RaIn$_{2}$Te$_{4}$ (Cccm) by r²SCAN -> volume 40.6 Å³/atom
Ca$_{3}$Pt$_{7}$B$_{2}$ (R-3m) by GGA-PBE -> volume 16.8 Å³/atom
spinel CdCr2Se4 (Fd-3m) by GGA-PBE -> volume 22.9 Å³/atom; vs expt.: volume 22.12 Å³/atom (diffraction)
RbAgCl$_{3}$ (I4/mmm) by r²SCAN+D3 -> volume 25.9 Å³/atom
EuZnH$_{4}$ (I4$_{1}$/a) by r²SCAN -> volume 11.7 Å³/atom
LiRhSe$_{2}$ (P-3m1) by GGA-PBEsol -> volume 17.5 Å³/atom
Rh$_{8}$P$_{3}$ (Pm-3m) by r²SCAN -> volume 14.6 Å³/atom
Ca3SnS5 (C2/m) by r²SCAN -> volume 25.2 Å³/atom